stannite Cu2ZnGeTe4 | HSE06 | calculated gap between filled and empty levels: 0.560 eV
SnSe (P21/m), sheet, 4 layers | HISS (remark: doubtful: the cells may differ in a second way, such as a distortion that only some of them made, so their differences needn't come from the stated change) | ionization potential: 4.6 eV [measured: SnSe (orthorhombic (GeS-type, Pnma)): ionisation energy = 4.92 eV ((100) face, XPS secondary cut-off)]
orthorhombic PbHg3Se4 (Pmn21) | r2SCAN | density: 7.294 g/cm³ | mean distance to the nearest neighbour: 2.710 Å | lattice constant a: 8.911 Å | lattice constant b: 7.745 Å | lattice constant c: 7.420 Å | mean distance from Pb to its 4 nearest neighbours: 2.958 Å
perovskite NaOsO3(100), 10.7 Å film | vdW-DF | work function: 5.0 eV
Ti3ZnAl2 (P4/mmm) | PBEsol | volume: 15 Å³/atom
MgPb6S7 (P-1) | HSE06 | calculated widest gap near the Fermi level: 1.258 eV | calculated gap between filled and empty levels: 1.258 eV
Ra2ZnBi2 (C2/c), neutral Bi vacancy, 30-atom cell | HSE06 | calculated widest gap near the Fermi level: 0.540 eV | calculated gap between filled and empty levels: 0.000 eV
La2PtPd3Al4 (P-4m2), Si substituting for Al (site 2 of 3), 1 in 16 | r²SCAN-L (remark: doubtful: it includes the strain energy of another functional's geometry) | substitution energy: 0.1 eV
tetragonal TaMo (I4/mmm) | HSE12s | density of states within about 0.4 eV of the Fermi level: 0.558 states/eV per atom
monoclinic RbAuSeS2 (C2/c) | LDA | hole mass (harmonic mean over directions): 1.212 m_e
monoclinic TaMo2S3Se3 (Cm) | rev-vdW-DF2 | density of states within about 0.4 eV of the Fermi level: 0.377 states/eV per atom
tetragonal Ag9Cu (P4/mmm) | PET-OMAD-S (machine-learned potential) | formation energy: 0.0 eV/atom